Compound, Symmetry, System, experiment, Functional, Remark, Result
InZnSiN₃, #9, +1.2% biaxial strain in the (001) plane, -, GW (G0W0 from PBE), -, theoretical band gap 2.6 eV
ordered GeTe₀.₅Se₀.₅, #160, -, -, DFT-PBE, -, theoretical band gap 0.6 eV
ordered Ga₀.₄Al₀.₆P₀.₄As₀.₆, #160, "+3% uniaxial strain along [1-100], other dimensions held", -, DFT (LDA), -, harmonic mean of the directional hole effective masses 0.184 mₑ
naquite (FeSi), -, -, bulk modulus = 178 GPa (X-ray diffraction in a diamond anvil cell), CHGNet 0.3.0 (machine-learned potential), -, bulk modulus K 98 GPa
gallium sulfide (GaS), -, freestanding sheet, -, hybrid DFT (HSE06), -, electron affinity (EA) 3.4 eV
zirconium niobium carbide (Zr₃Nb₂C₅), #139, at 5 GPa, -, LAK, -, "near-Fermi-level density of states (DOS, window half-width ≈ 0.2 eV) 0.258 states/eV per atom"
TiNbCo₆ intermetallic, #187, -, -, AM05, -, "near-Fermi-level density of states (DOS, window half-width ≈ 0.2 eV) 1.265 states/eV per atom; maximum spin magnetic moment on a single atom 0.001 μB"
ordered Cd₀.₅Hg₀.₅Se, #156, +2.4% uniaxial strain along [1-100], -, RPBE, -, theoretical band gap 0.0 eV
lanthanum tantalum oxide (La₃TaO₇), #65, -, -, vdW-DF-cx, doubtful, average electron effective mass 0.85 mₑ
Mg3GaP, Pm-3m, -, -, DFT-PBEsol, -, formation energy per atom 0.0 eV/atom
Mn₂IrCo intermetallic, #12, at 7.5 GPa, -, DFT-PBEsol, not the ground state, a-axis lattice constant 8.276 Å; unit-cell parameter b 2.542 Å; cell parameter along the c axis 4.289 Å; density ρ 13.51 g/cm³; shortest bond length from Ir to its first coordination sphere 2.493 Å; longest Ir–neighbour distance in the first coordination sphere 2.542 Å
V₃Co intermetallic, #223, -, -, TPSS, doubtful, "near-Fermi-level density of states (DOS, window half-width ≈ 0.2 eV) 0.735 states/eV per atom"
CdZn4S5, R3m, -, "CdZn4S5 (alloy, F-43m): band gap = 3.25 eV (film, 190 nm, optical absorption)", PBE0, -, theoretical Eg^dir 3.407 eV
pyrite-type SnO₂, -, -1% biaxial strain in the (111) plane, SnO2 (P42/mnm): band gap = 3.6 eV (n-type), PBE0@PBE, -, theoretical Eg^dir 2.839 eV
Cd2Zn2Se3Te, Cm, -, -, DFT (r2SCAN), -, shortest bond length from Zn to its first coordination sphere 2.491 Å; longest Zn–neighbour distance in the first coordination sphere 2.598 Å
calcium ruthenium oxide (CaRuO₃), #74, -, CaRuO3 (Pnma): volume = 11.29 Å³/atom (diffraction), DFT (r2SCAN), doubtful, volume per atom 11 Å³/atom
body-centered cubic Nb, -, +0.75% biaxial strain in the (001) plane, unstrained Nb (Im-3m): volume = 18.07 Å³/atom (diffraction), GFN1-xTB (tight binding), -, volume per atom 19 Å³/atom
scandium lead tantalum oxide (ScPb₂TaO₆), #38, -, -, DFT-PBEsol, doubtful: it includes the strain energy of another functional's geometry, formation energy per atom -2.4 eV/atom
zinc-blende CdTe, F-43m, +1% uniaxial strain along [001], unstrained CdTe (F-43m): volume = 34.01 Å³/atom (diffraction), PET-OMAD-S (machine-learned potential), -, volume per atom 34 Å³/atom
BaHfGe2O7, Imma, -, -, SevenNet-l3i5+D3(BJ) (machine-learned potential), -, minimum optical phonon frequency ω_min at the Γ point (imaginary modes negative) -120.0 cm^-1
La₂CoSiO₆, #123, -, -, DFT-PBE, -, magnetic moment 0.1 μ_B/atom
14H-SiC, P3m1, +1.5% biaxial strain in the (10-10) plane, "unstrained SiC (α, wurtzite, P63mc): electron mass = 0.6 m_e", GFN1-xTB (tight binding), -, average electron effective mass 0.63 mₑ
ordered Si₀.₅Ge₀.₂₅Sn₀.₂₅, #156, -3% biaxial strain in the (0001) plane, -, PET-OMAD-S (machine-learned potential), -, minimum optical phonon frequency ω_min at the Γ point (imaginary modes negative) 51.10 cm^-1
GdNiTl4, Cmcm, -, -, PBE+U, -, a-axis lattice constant 4.616 Å; unit-cell parameter b 17.41 Å; cell parameter along the c axis 7.366 Å
PbSn intermetallic, #166, "+3% biaxial strain in the (10-10) plane, other dimensions held", -, DFT-PBE, -, "near-Fermi-level density of states (DOS, window half-width ≈ 0.2 eV) 0.574 states/eV per atom; ⟨vF⟩ 11.95 10⁵ m/s; average in-plane normal stress (+ tensile, − compressive) 2.165 GPa"
WMoN2, P3m1, -3% biaxial strain in the (0001) plane, -, DFT-PBE, -, "near-Fermi-level density of states (DOS, window half-width ≈ 0.2 eV) 0.354 states/eV per atom; E(ε) − E(0) 45.80 meV/atom; average in-plane normal stress (+ tensile, − compressive) -25.12 GPa"
Heusler MnPd₂Al, #225, -, "MnPd2Al (cubic, Pm-3m): ordered moment = 4.4 μB (for Mn, 4.2 K)", DFT (LDA), -, "near-Fermi-level density of states (DOS, window half-width ≈ 0.2 eV) 0.497 states/eV per atom; ⟨vF⟩ 5.889 10⁵ m/s; spin polarisation near the Fermi level -22.82 %; maximum spin magnetic moment on a single atom 3.474 μB"
ordered Zr₀.₂₅Ti₀.₇₅GeSi, #5, +1% uniaxial strain along [001], -, PET-MAD-S 1.6 (machine-learned potential), -, volume per atom 16 Å³/atom
SnSb₂Te₄, -, "freestanding sheet, +0.75% biaxial strain in its plane", -, revPBE+D3, -, ionization energy 4.7 eV
LaGaO3, Imma, +0.75% uniaxial strain along [001], -, DFT-PBE, -, average electron effective mass 0.41 mₑ
titanium niobium silicide (TiNbSi₄), #11, -, -, DFT (r2SCAN), -, formation energy per atom -0.5 eV/atom
MoWSe4, P-3m1, +2.4% uniaxial strain along [11-20], -, GFN1-xTB (tight binding), -, volume per atom 20 Å³/atom